{"formula": "lithium ditungstate", "sg": "P-1", "xc": "optB88-vdW", "volume [Å³ per atom]": 12.4, "expt.": "volume 12.26 Å³/atom (diffraction)"}